We ran r2SCAN on Hf14ZrTaO32 (P1) and found that its bulk modulus is 216 GPa. We ran r2SCAN+rVV10 on SiAsTe3 (R-3) and found that its bulk modulus is 28 GPa. When ScRuSn (P-62m) is calculated with r2SCAN, the density is 7.90 g/cm³, the energy above competing phases is 89 meV/atom, the cohesive energy is 5.10 eV/atom and the states at Fermi level is 0.56 per eV per atom. We ran r2SCAN with spin-orbit coupling on chalcopyrite CuAlTe₂ and found that its split-off energy of the valence edge in r2SCAN is 0.486 eV, its spin splitting at the valence edge in r2SCAN is 0.000 meV, its linear coefficient of the valence edge's spin splitting in r2SCAN is 0.12 eV Å, its share of Rashba's pattern in the valence edge's spins in r2SCAN is 0.00 % and its share of the valence edge's spins on one axis in r2SCAN is 50 %. When Pr₂NCl₃ (#72) is calculated with r2SCAN+rVV10, the density is 4.69 g/cm³. When Hf₆MnRu₅ (#71) is calculated with r2SCAN, the formation energy is -0.72 eV per atom. We ran r2SCAN on Y₂PdAl (101) (#123) (remark: perhaps lowered by a distortion) and found that its surface energy is 1.27 J/m². When Ge₃TeSe₂ (#8) is calculated with derived from HSE06, and from the study of doping limits (r2SCAN+rVV10, against HSE06's band edges), the span between the two doping limits is 0.73 eV. When Ti₄CoN₂ (001) (#12) is calculated with r2SCAN+rVV10, the work function is 3.21 eV. When KCu₂VS₄ (#40) is calculated with HSE06, the calculated band gap is 2.16 eV. When CaLaGa3O7 (P21) is calculated with r2SCAN, the volume is 13.9 Å³ per atom. When He in an interstitial position (Heᵢ) in epsilon-Ni₃N is calculated with r2SCAN, the binding energy of one added He atom is -3.62 eV, the volume that one added He atom takes up is 5.6 Å³ and the change of the cell's net moment with one He atom added is 0.00 μB. We ran r2SCAN on MgZrN₂ (#141) and found that its density is 5.22 g/cm³, its energy above competing phases is -112 meV/atom and its cohesive energy is 5.85 eV/atom. We ran r2SCAN+rVV10 on a neutral Al vacancy defect (VAl) in CuHg₂AlTe₄ (#82) (Al-rich) and found that its formation energy is 2.28 eV. We ran r2SCAN+U on BaV₄O₈ (#12) and found that its shear modulus is 35 GPa and its Young's modulus is 91 GPa. When Pb₅Zr₂Ti₃O₁₅ (#38) is calculated with r2SCAN, the electron self-trapping energy is 0.54 eV, the depth of the self-trapped electron's level is 1.50 eV and the self-trapping energy of an electron on a metal or metalloid is 0.54 eV. We ran r2SCAN on PrMg₂Ni₈Pd (10-14) (#166) and found that its work function is 3.95 eV. We ran r2SCAN on Y₃AlN₂ (10-10) (#194) (remark: on (10−10), next to Al and Y) and found that its energy of H2's fragments side by side in r2SCAN is -1.27 eV. We ran r2SCAN+rVV10 on MgCr₂F₁₂ (#2) and found that its bulk modulus is 26 GPa. When monoclinic GaAlO₃ is calculated with HSE06, the calculated band gap is 5.14 eV. In experiments on GaAlO3 (alloy, R-3c), the band gap is 6.45 eV (film, XPS energy-loss onset). We ran DD-r2SCANH with spin-orbit coupling on Ag3SbO4 (P4122) and found that its excess of the least direct gap over the band gap by DD-r2SCANH is 0.39 eV. When Mg2CdSe3 (Cc) is calculated with HSE06, the calculated band gap is 2.83 eV. We ran r2SCAN on ThMn₃Al₂ (110) (#65) (remark: on the Mn side of (110), next to Al, Mn and Th) and found that its energy of N2's fragments side by side in r2SCAN is -3.52 eV. We ran r2SCAN on Hf4Zn2O (C2/m) and found that its shear modulus is 84 GPa and its Young's modulus is 211 GPa.